## Zr₃NbC₂N₂ [R-3m]
BEEF-vdW results
remark: doubtful: it includes the strain energy of another functional's geometry
formation enthalpy: -1.3 eV per atom

## In₇N₂PAs₄ [Imm2], neutral In-site vacancy (site 5 of 7), 28-atom supercell, referenced to the pure elements
DFT (LDA) results
remark: doubtful: it includes the strain energy of another functional's geometry
formation energy E_f: 3.6 eV

## Cs₂K₄IBr₅ [Cmmm]
DFT-PBEsol results
remark: doubtful
direction-averaged hole mass m_h (harmonic mean): 0.939 mₑ

## TaPtGe [P21/m]
hybrid DFT (HSE06) results
calculated band-gap energy: 0.0 eV

## Zr6Mn7 [R-3m], (10-11) surface, 4.2 Å film
DFT (r2SCAN) results
surface energy: 2.3 J/m^2

## YNpH₄ [P4/mmm]
DFT (r2SCAN) results
remark: doubtful: the cells may be in different spin or electronic states, so their differences needn't come from the stated change
density of states within about 0.4 eV of the Fermi energy: 0.444 states/eV per atom
spin polarisation of the electronic states near the Fermi level: 41.60 %
largest on-site spin moment: 3.086 μB
energy relative to the composition-weighted average of NpH₂ and YH₂ in their Fm-3m forms: -11.56 meV atom⁻¹

## wolframite-type NiMoO₄ [P2/c], substitutional Nb impurity at the Mo site, 1 in every 4 substituted
Hartree-Fock results
remark: doubtful
calculated largest energy gap near the Fermi level: 9.978 eV
calculated energy separation between the highest filled and lowest empty states: 9.978 eV
experiment: undoped NiMoO4 (P2/c): band gap 1.7 eV (polycrystal, 295 K, optical reflectance edge)

## La₃NPSb [P2₁/m]
AM05 results
calculated band-gap energy: 0.0 eV

## Cs2SnBr2Cl4 [I4/mmm]
GW (G₀W₀@PBEsol) results
remark: doubtful
calculated largest energy gap near the Fermi level: 4.304 eV

## ZrPdNiSn [F-43m], substitutional Hf impurity at the Zr site, 1 in every 8 substituted
SOGGA results
remark: doubtful: it includes the strain energy of another functional's geometry
energy of substitution: 0.1 eV

## Co4Ni [Immm], (001) surface, 6.1 Å film
DFT (r2SCAN) results
magnetization M: 1.6 μB/atom

## Y2NiGe6 [Amm2], (010) surface, 7.9 Å film
DFT-PBEsol results
work function φ: 4.2 eV